Computed values

Cr3Si-type Nb3Si, molybdenum incorporated on the silicon sublattice, 1 in 8 by r2SCAN meta-GGA -> lattice constant a 5.111 Å, mean distance from the doped site to its 12 nearest neighbours 2.885 Å, change in volume per atom 0.737 %
MnPd (P4/mmm) by SevenNet-l3i5 (machine-learned potential) (remark: not the ground state) -> volume 15.3 Å³ per atom [measured: volume 14.84 Å³/atom (diffraction)]